Simulation summary

AlBCS (space group P3m1, no. 156)
functional: rev-vdW-DF2
cell volume per atom: 12.1 Å3/atom

PtZrTiS$_6$, ultrathin sheet, +1.5% biaxial strain in its plane
functional: RPBE
ionisation energy: 6.20 eV

CoAl2 (space group P-3m1), spins ferromagnetic
functional: r2SCAN
DOS near E$_F$ (about ±0.4 eV): 0.484 states/eV per atom
spin polarization near E$_F$: -28.86 %
maximum site-projected spin moment: 1.077 μB

ordered Sn$_{0.125}$Ge$_{0.125}$Si$_{0.75}$ (space group Pm, no. 6), +0.75% uniaxial strain along [010]
functional: GFN1-xTB (tight binding)
ΔE vs. the undeformed cell: 0.419 meV/atom
uniaxial normal stress (compression negative): 0.746 GPa

eta2-AlCu
functional: PBE
DOS near E$_F$ (about ±0.2 eV): 0.205 states/eV per atom

LaBiAl$_2$O$_6$ (space group P$\bar{3}$m1, no. 164)
functional: PBE
average electron effective mass: 0.47 m0

V2S3Se (space group P3m1)
functional: PBE
total magnetic moment per atom: 0.14 μB/atom

cuprous aluminate (space group P6$_3$/mmc, no. 194), on the lattice of CuGaO2
functional: PBEsol
lowest zone-center optical phonon frequency (negative if imaginary): 83.77 1/cm
average ε$_∞$: 5.435
zero-frequency electronic refractive index (directional average): 2.331
refractive index difference n$_e$ − n$_o$: -0.274
observed: unstrained CuAlO2 (R-3m): electronic permittivity = 3.6 (single crystal, along c, refractive index from interference fringes)

Fe$_2$PtMn$_9$ (space group P4/mmm, no. 123)
functional: LDA
ΔH$_f$: -0.05 eV/atom

elpasolite CLLC, at 1 GPa
functional: HSE06@PBE
remark: doubtful: the result may have an error that comes from the set-up or the analysis
calculated energy band gap: 8.34 eV

PdNiGe$_2$ (space group P2$_1$/m, no. 11), +1.5% biaxial strain in the (001) plane
functional: PBEsol
DOS near E$_F$ (about ±0.2 eV): 0.299 states/eV per atom

CuSnO$_2$ (space group P4mm, no. 99), +1.5% uniaxial strain along [100]
functional: PBE+D3(BJ)
DOS near E$_F$ (about ±0.2 eV): 0.456 states/eV per atom
average Fermi velocity: 3.274 10⁵ m/s
uniaxial normal stress (compression negative): 1.680 GPa

SiSSe (space group P3m1)
functional: PBE+D3(BJ)
direction-averaged hole mass m$_h$ (harmonic mean): 0.567 m0
G$_{VRH}$: 31.69 GPa
aggregate Young's modulus Y (VRH): 76.91 GPa
elastic stiffness c11: 182.6 GPa
elastic stiffness c12: 41.16 GPa

Ge$_8$Si$_7$C (space group Cm, no. 8)
functional: PBEsol
DOS near E$_F$ (about ±0.4 eV): 0.080 states/eV per atom

MnBi$_2$S$_4$, ultrathin sheet
functional: PBE
ionisation energy: 5.65 eV

LaLuSc2O6 (space group R3)
functional: HSE06
calculated direct gap E$_g$,dir: 5.930 eV

ScSi$_2$NbO$_8$ (space group I$\bar{4}$m2, no. 119)
functional: PBEsol
cell volume per atom: 10.4 Å3/atom

cubic BTO
functional: HSE06
calculated energy band gap: 3.08 eV
observed: band gap = 3.41 eV (thermal gap from high-temperature equilibrium conductivity (above 600 C), conductivity minimum vs PO2)

TaSnTe4, sheet, +1% biaxial strain in its plane
functional: PET-OMAD-S (machine-learned potential)
lowest zone-center optical phonon frequency (negative if imaginary): 17.17 1/cm

B$_4$N$_3$P (space group P$\bar{6}$m2, no. 187)
functional: GFN1-xTB (tight binding)
remark: doubtful: it relaxed to a cell whose proportions differ from the given one's by over 8%
cell volume per atom: 10.4 Å3/atom

GeRuSe$_4$ (space group Cmmm, no. 65)
functional: rSCAN
DOS near E$_F$ (about ±0.2 eV): 0.749 states/eV per atom

SbOBr, sheet
functional: PBEsol
electron affinity: 4.69 eV

Sc$_2$Se$_2$Te (space group R$\bar{3}$m, no. 166)
functional: rVV10
elastic stiffness c33: 46.30 GPa
elastic stiffness c44: 9.58 GPa
direction-averaged hole mass m$_h$ (harmonic mean): 0.264 m0

ordered Sn$_{0.25}$Ge$_{0.75}$ (space group Cmcm, no. 63)
functional: PBE
a: 8.470 Å
lattice constant b: 11.97 Å
cell parameter along the c axis: 4.243 Å
mass per unit volume: 5.198 g/cm^3
average distance from each atom to its closest neighbor: 2.537 Å

PtFe (space group P4/mmm, no. 123), on the lattice of NiFe
functional: PBEsol
remark: without LO-TO splitting
highest phonon wavenumber at q = 0 (without LO–TO splitting): 355 1/cm

ordered W$_{0.5}$Mo$_{0.5}$O$_3$ (space group Pmm2, no. 25)
functional: PBE
calculated direct gap E$_g$,dir: 0.706 eV

WVMo$_2$O$_8$ (space group Pmmm, no. 47)
functional: PBEsol
DOS near E$_F$ (about ±0.4 eV): 0.508 states/eV per atom

TaHfC$_2$ (space group C2/m, no. 12)
functional: PET-MAD-S 1.6 (machine-learned potential)
cell volume per atom: 11.7 Å3/atom

Sb$_2$AlP$_2$As (space group I$\bar{4}$m2, no. 119)
functional: PBE
DOS near E$_F$ (about ±0.2 eV): 0.249 states/eV per atom

Pb3STe2 (space group I4/mmm), -1.6% biaxial strain in the (001) plane
functional: PET-OMat-S (machine-learned potential)
cell volume per atom: 31.9 Å3/atom

NbCo$_2$ (space group P6$_3$/mmc, no. 194)
functional: PBEsol
total magnetic moment per atom: 0.27 μB/atom

Mn$_2$HgTe$_3$ (space group I$\bar{4}$m2, no. 119), spins alternating (110) planes
functional: PBE
total magnetic moment per atom: 0.00 μB/atom